Computed values

At the optB88-vdW level, a (11-20) slab of CuPt-ordered InAlP₂ (8.1 Å film) shows a theoretical electronic band gap of 1.54 eV. In experiments on In0.5Al0.5P (zincblende random alloy, F-43m), the smallest direct gap is 2.6 eV (film, low-temperature optical absorption).

According to DFT-LDA, a (110) slab of ZnTe (zinc telluride) (6.4 Å film) has a theoretical electronic band gap of 1.31 eV. In the lab, bulk ZnTe (sphalerite, F-43m) shows a band gap of 2.25 eV (at Γ).

According to GGA-PBE, the (101) surface of TiMo5 (P4/mmm) (12.0 Å film) has a theoretical electronic band gap of 0.00 eV.

According to r²SCAN, In₄ScAlAs₂N₄ (P3m1) has a theoretical electronic band gap of 0.00 eV.

At the HSE level, an atomically thin sheet of CrGaS₂Br₂ (Pmm2) (2 layers) shows a theoretical electronic band gap of 1.49 eV.

At the GGA-PBEsol level, a (010) slab of TiRuO₄ (titanium ruthenium oxide) (Cmmm) (9.9 Å film) shows a theoretical electronic band gap of 0.00 eV.

According to PBE0, Ge₃As₄ (P-43m) has a theoretical electronic band gap of 1.26 eV.

According to PBE0@PBE, an atomically thin sheet of HfSSe (P3m1) (3 layers) (remark: doubtful: the k-mesh, or the interpolation on it, may be too coarse) has a theoretical electronic band gap of 2.06 eV.

At the HSE level, a (11-20) slab of Al₂NP (R3m) (10.3 Å film) shows a theoretical electronic band gap of 1.57 eV.

At the PBE0 level, Ti₄PdPt₃Si₄ (titanium palladium platinum silicide) (P-43m) shows a theoretical electronic band gap of 2.25 eV.

At the GLLB-SC level, ZrSi₂N₄ (P2₁/m) shows a theoretical electronic band gap of 3.70 eV.

According to GGA-PBE, Si has a theoretical electronic band gap of 0.61 eV. Experiment gives it a band gap of 1.1 eV (diamond structure, 0 K).

According to HSE, In₂GaAl₃P₃As₃ (Cm) has a theoretical electronic band gap of 2.14 eV.

At the r²SCAN level, an atomically thin sheet of α-TiBr₃ (1 layer) shows a theoretical electronic band gap of 0.55 eV.

According to HSE, a (11-20) slab of Pb₃Sn₂SSe₄ (R3m) (4.2 Å film) has a theoretical electronic band gap of 1.87 eV.

According to GGA-PBE, a (100) slab of Mg₂SnSiN₄ (I-4) (4.7 Å film) has a theoretical electronic band gap of 0.71 eV.

According to GGA-PBE, a (110)-oriented film of InP (indium phosphide) (about 12 Å thick, with As for the outermost P) has a theoretical electronic band gap of 1.06 eV.

According to PBE0@PBE, a (11-20) slab of GeSi₃ (P3m1) (3.9 Å film, hydrogen-capped) has a theoretical electronic band gap of 4.31 eV.

According to revPBE, a (11-20) slab of Sn₂GeSeTe₂ (P3m1) (6.4 Å film) has a theoretical electronic band gap of 0.34 eV.

At the HSE06@PBE level, Ga2Te3 (Cc) shows a theoretical electronic band gap of 1.34 eV. In the lab, Ga2Te3 (F-43m) shows a band gap of 1.3 eV.

According to GGA-PBE, a sheet of HfSnSe4 has a theoretical electronic band gap of 0.00 eV.

At the HSE06@PBE level, an atomically thin sheet of MgSn₃O₄ (magnesium tin oxide) (Pmm2) (2 layers) shows a theoretical electronic band gap of 1.68 eV.

At the HSE level, SnPtS₄ (tin platinum sulfide) (C2/m) shows a theoretical electronic band gap of 1.28 eV.

At the PBE0 level, a (110) slab of sinoite (Si₂N₂O) (14.1 Å film) shows a theoretical electronic band gap of 5.99 eV.

At the GGA-PBEsol level, a (10-10)-oriented film of CdSe (cadmium selenide) (about 11 Å thick) shows a theoretical electronic band gap of 1.11 eV.

According to r²SCAN+D3(BJ), NbW₃Se₈ (niobium tungsten selenide) (Pmm2) has a theoretical electronic band gap of 0.00 eV.

At the GGA-PBE level, a (10-10) slab of LuSc₂N₃ (lutetium scandium nitride) (P-3m1) (5.6 Å film) shows a theoretical electronic band gap of 0.00 eV.

At the r²SCAN level, the (100) surface of Mg2Cu2SnSb (Pmn21) (8.7 Å film) shows a theoretical electronic band gap of 0.00 eV.

At the SCAN level, TiSnO4 (P63mc) shows a theoretical electronic band gap of 4.41 eV.

According to HSE06@PBE, the (010) surface of γ-Y2Si2O7 (P21/c) (16.2 Å film) has a theoretical electronic band gap of 5.90 eV.

According to GGA-PBEsol, LaAl₂Ge₂ (lanthanum aluminum germanide) (P-3m1) has a theoretical electronic band gap of 0.00 eV. Experimentally, it has a band gap of 0 eV (a metal, no gap).

According to HSE06@PBE, a (010) slab of CdHg₂Zn₃Se₆ (cadmium mercury zinc selenide) (Cm) (19.0 Å film) has a theoretical electronic band gap of 1.35 eV.